Calculated properties

PBEsol run on IrCu3 in Cmmm finished: average volume per atom = 12.4 Å3/atom
PBE run on OsFeSb3As in Pm (remark: doubtful: it includes the strain energy of another functional's geometry) finished: formation energy from the elements = -0.03 eV atom⁻¹
PET-OMat-S+D3(BJ) (machine-learned potential) run on Si6GeSn5 in P3m1 finished: lowest Γ-point phonon frequency excluding acoustic modes (imaginary reported as negative) = 28.93 cm^-1
HSE06 run on Ga2Al3Sb5 in I-4m2, under an applied pressure of 6 GPa finished: calculated minimum direct band gap = 1.423 eV
PBEsol run on Ga4Al2N3P3 in P3m1 (remark: doubtful) finished: c44 = 49.05 GPa, Poisson's ratio from the Hill-averaged bulk and shear moduli = 0.275, Vickers hardness (empirical model) = 9.161 GPa, aggregate compressional wave velocity V_P = 6.803 km s⁻¹, v_t (polycrystal) = 3.792 km s⁻¹, Debye temperature Θ_D from the average sound velocity = 505.9 K
PBEsol run on NaZnP in P4/nmm, +1.5% axial strain in the [001] direction finished: a = 3.997 Å, c = 6.949 Å, density ρ = 3.570 g/cm³, average nearest-neighbour interatomic distance = 2.651 Å, shortest P–neighbor distance in the first coordination shell = 2.476 Å, maximum distance from P to its first-shell neighbors = 2.476 Å [observed: unstrained NaZnP (P4/nmm): a = 4.066 Å]
MACE-MPA-0 (machine-learned potential) run on scheelite-type SmAsO4 finished: formation energy from the elements = -2.51 eV atom⁻¹
PW91 run on Sc3AlGaN5 in Imm2, +2.25% biaxial strain in the (010) plane finished: calculated VBM–CBM gap = 0.79 eV
PBEsol run on cubic BaZrO3 in Pm-3m finished: average volume per atom = 14.9 Å3/atom [observed: volume = 14.73 Å³/atom (diffraction)]
PBE run on alpha-quartz GeO2 in P3221 finished: calculated VBM–CBM gap = 3.09 eV [observed: band gap = 6.6 eV (hexagonal, quartz type)]
HSE06@PBE run on β-NaS in P63/mmc, starting from the P63/mmc structure finished: calculated minimum direct band gap = 2.263 eV
PBEsol run on AgInPBr in I212121, under an applied pressure of 4 GPa finished: a = 5.828 Å, cell length b = 6.253 Å, c = 11.06 Å, density ρ = 5.499 g/cm³, average nearest-neighbour interatomic distance = 2.476 Å, shortest P–neighbor distance in the first coordination shell = 2.373 Å
MACE-MPA-0 (machine-learned potential) run on erniggliite (Tl2As2SnS6), under uniaxial strain of +1.5% in the [0001] direction, other dimensions fixed finished: strain energy E_s = 0.660 meV atom⁻¹, uniaxial stress (+ tensile, − compressive) = 0.498 GPa
PBEsol run on Ti3VO8 in C2/m, under uniaxial strain of +3% in the [010] direction, other dimensions fixed finished: total magnetic moment per atom = 0.08 μB/atom
LDA run on ScBa2NbO6 in P4/mmm, under biaxial strain of -0.8% in the (001) plane finished: strain energy E_s = 2.363 meV atom⁻¹, mean biaxial stress (tension positive) = -3.260 GPa
PBEsol run on HfZrNbN3 in I4mm, under biaxial strain of -2% in the (110) plane finished: average volume per atom = 10.9 Å3/atom